{"compound": "CoNi2Cu2", "space_group": "R3m", "method": "r2SCAN", "magnetization M [μB/atom]": 0.58}
{"compound": "MoReTe4", "space_group": "P-6m2", "system": "at 0.5 GPa", "method": "LDA", "magnetization M [μB/atom]": 0.03}
{"compound": "L10 iron palladium", "method": "RPBE", "magnetization M [μB/atom]": 1.66, "observed": "Fe0.5Pd0.5 (alloy, Fm-3m): saturation moment per atom = 1.604 μB"}
{"compound": "CuV2S4", "space_group": "Fd-3m", "system": "under 1.5 GPa pressure", "method": "PBEsol", "magnetization M [μB/atom]": 0.38}
{"compound": "Fe3Co5", "space_group": "Pmm2", "method": "PBEsol", "remark": "doubtful", "magnetization M [μB/atom]": 0.83}
{"compound": "L10 NiFe", "space_group": "P4/mmm", "system": "biaxial ε_∥ = +1%, (001) plane", "method": "r2SCAN", "magnetization M [μB/atom]": 1.78, "observed": "unstrained Fe0.5Ni0.5 (alloy, Fm-3m): saturation moment per atom = 1.69 μB (experimental value quoted from Swartzendruber et al.)"}
{"compound": "FeCo3", "space_group": "Cmmm", "system": "+2.25% uniaxial strain along [001], other dimensions held", "method": "PBEsol", "magnetization M [μB/atom]": 1.84}
{"compound": "TiCo2Ni", "space_group": "P4/mmm", "method": "r2SCAN", "remark": "doubtful", "magnetization M [μB/atom]": 0.45}
{"compound": "vanadium dioxide (VO2)", "space_group": "Fm-3m", "method": "r²SCAN+rVV10", "magnetization M [μB/atom]": 0.33}
{"compound": "CoAg", "space_group": "R-3m", "method": "LAK", "magnetization M [μB/atom]": 0.91}
{"compound": "CaFe2Si4O12", "space_group": "C2", "method": "PBEsol", "remark": "not the ground state", "magnetization M [μB/atom]": 0.53}
{"compound": "TaVNb2S8", "system": "sheet, +2.4% biaxial strain in its plane", "method": "WC", "magnetization M [μB/atom]": 0.16}
{"compound": "Y2MnFeO6", "space_group": "P-6m2", "method": "PBE", "remark": "not the ground state", "magnetization M [μB/atom]": 0.82}
{"compound": "OsFe5Pt2", "space_group": "Cmmm", "method": "WC", "magnetization M [μB/atom]": 1.54}
{"compound": "HoPtBi", "space_group": "P4_2/mmc", "method": "PBEsol", "magnetization M [μB/atom]": 1.20}
{"compound": "PdNi6Al", "space_group": "P4/mmm", "method": "PBE", "magnetization M [μB/atom]": 0.27}